First-principles data

HSE06 hybrid DFT run on Cs2NaNF6 (Fm-3m) finished: computed band gap = 4.22 eV
PET-OMat-S (machine-learned potential) run on V2AlC (R-3m) finished: bulk modulus K = 151 GPa; vs experiment: V2AlC (P63/mmc): bulk modulus = 201 GPa (powder, synchrotron X-ray diffraction in diamond-anvil cell)
PET-OMat-S+D3(BJ) (machine-learned potential) run on Hg2Cd4S2Te3Se (Cm) finished: lowest optical-branch frequency at the BZ center (negative for an imaginary mode) = 11.93 1/cm
r2SCAN+rVV10 run on C20H10N4O2 (P-1), at 4 GPa finished: computed E_g^dir = 1.178 eV
r2SCAN meta-GGA run on MgAg2HfSe4 (I-4) finished: C13 = 45.00 GPa, C33 = 59.20 GPa, C44 = 13.31 GPa, VRH Poisson's ratio = 0.400, v_L (polycrystal) = 3.375 km/s, transverse sound velocity v_t of the polycrystalline aggregate = 1.377 km/s
EAM (force field) run on Ti3Co4 (I4/mmm) finished: bulk modulus K = 139 GPa
MS-PBEl run on ZrNi2Sb2 (I4/mmm) finished: cell volume per atom = 18.0 Å^3/atom
HSE06 hybrid DFT run on BaAu2SiS3Se (P1), P1 atomic arrangement with 50% mixed pairs finished: cell volume per atom = 25.8 Å^3/atom
rMS-RPBEl run on MgMnIrPt (F-43m) (remark: not the ground state) finished: density of states within about 0.2 eV of the Fermi energy = 0.657 states/eV per atom, mean Fermi speed = 3.213 10⁵ m/s, electron spin polarization in an energy window around E_F = 61.56 %, maximum spin magnetic moment on a single atom = 3.779 Bohr magnetons
r2SCAN meta-GGA run on γ-TaNO, +0.8% equibiaxial strain in (100) finished: strain energy per atom = 1.855 meV atom⁻¹, average in-plane stress (tensile positive) = 2.957 GPa
r2SCAN meta-GGA run on In3Te4 (R-3m), -3% [0001] uniaxial strain finished: density of states within about 0.2 eV of the Fermi energy = 0.200 states/eV per atom
MS-PBEl run on Pb7S3Se3Te (R3m) finished: computed band gap = 0.53 eV
r2SCAN meta-GGA run on InGaAlSb3 (Cm), +3% uniaxial strain along [001], other dimensions held finished: strain energy per atom = 6.665 meV atom⁻¹, σ_uniaxial (tensile > 0) = 2.263 GPa
r2SCAN meta-GGA run on Y2SbTe (Imma) finished: cell volume per atom = 29.6 Å^3/atom
DFT (PBEsol) run on Fe3N2 (R-3c), spins 120° order finished: density of states within about 0.2 eV of the Fermi energy = 1.056 states/eV per atom, maximum spin magnetic moment on a single atom = 0.534 Bohr magnetons, ΔE vs. the FM-start solution = 1.443 meV per Fe atom
r2SCAN meta-GGA run on C40 niobium disilicide (P6222) finished: computed band gap = 0.00 eV; vs experiment: band gap = 0 eV (a metal, no gap)
DFT (PBEsol) run on SrMn2F6 (P-31m) finished: Hill shear modulus = 21.79 GPa, VRH-averaged elastic modulus E = 58.92 GPa, C11 = 101.2 GPa, C12 = 61.16 GPa, C13 = 55.58 GPa, C33 = 69.44 GPa
DFT (PBEsol) run on Co9ZnGa2 (P4/mmm) finished: magnetic moment per atom = 1.04 μ_B/atom
PET-OMAD-S (machine-learned potential) run on Zn4S2SeTe (Ama2) finished: cell volume per atom = 22.1 Å^3/atom
rVV10 run on nickel disulphide (P63mc), -3.6% [11-20] uniaxial strain finished: density of states within about 0.2 eV of the Fermi energy = 0.381 states/eV per atom, strain energy per atom = 9.755 meV atom⁻¹, σ_uniaxial (tensile > 0) = -5.210 GPa
RPA@r2SCAN run on CrNb2AlC3 (R3m) (remark: doubtful: it includes the strain energy of another functional's geometry) finished: ΔH_f = -0.26 eV per atom
MACE-MPA-0 (machine-learned potential) run on silver(I) phosphide (Pm-3m) finished: C11 = 126.2 GPa, C12 = 5.91 GPa, C44 = -3.59 GPa
r2SCANh run on TlInO2 (Ima2) finished: computed E_g^dir = 2.928 eV
PET-OMAD-S (machine-learned potential) run on Ba3SiS4O (R3m) finished: cell volume per atom = 27.2 Å^3/atom